Ru3CoAl4, (100)-oriented film, film thickness ~8 Å, {110}-oriented with respect to the parent cubic axes by DFT (PBEsol) → calculated band gap 0.00 eV
lithium gallium sulfide (LiGaS2) (space group Cm) by hybrid DFT (HSE06) → calculated band gap 2.21 eV [experiment: LiGaS2 (Pna21): band gap 3.93 eV (300 K, optical absorption)]
Cd5S2Se3 (space group Imm2) by DFT-LDA → calculated band gap 0.41 eV
TaNb3C2N2 (space group P-6m2), (11-20) surface, 4.5 Å film by r2SCAN+SOC → calculated band gap 0.00 eV
InAlS2 (space group C2), (100) surface, 5.0 Å film by HSEsol → calculated band gap 3.41 eV
(010)-oriented Ag2ZnIn2S5 surface (space group Cm), 7.9 Å thick film by DFT (r2SCAN) → calculated band gap 1.37 eV
Ag6SiGeTe8 (space group Pm) by hybrid DFT (HSE06) → calculated band gap 0.00 eV
Rb2AgCl7 (space group C2/m) by HISS → calculated band gap 2.33 eV
GaAl4N2P3 (space group I-4m2) by hybrid DFT (HSE06) → calculated band gap 0.63 eV
(101)-oriented RhSn2 surface (space group I4/mcm), 8.5 Å thick film by hybrid DFT (HSE06) → calculated band gap 0.00 eV [experiment: bulk RhSn2 (C16, I4/mcm): band gap 0 eV (a metal, no gap)]
MgCdZn2Te4 (space group P3m1) by hybrid DFT (HSE06) → calculated band gap 2.00 eV
(010)-oriented Ba2MnB2O6 surface (space group C2/m), 8.0 Å thick film by DFT (PBEsol) (remark: not the ground state) → calculated band gap 1.50 eV